Simulation summary

SCAN gives Ge3Si [P-6m2] (+2% uniaxial strain along [0001]) a computed energy gap of 0.26 eV.

r2SCAN predicts that TaNbC [P3m1] (+1.5% biaxial strain in the (0001) plane, other dimensions held) has a computed energy gap of 0.00 eV.

Measurements on MnBi2Te4 (R-3m) find a band gap of 0.17 eV (single crystal, 30 K, infrared interband onset). AM05 predicts that MnBi2Te4 [R-3m] has a computed energy gap of 0.44 eV.

PBE gives Nb6AlSiC4 [P-6m2] a computed energy gap of 0.00 eV.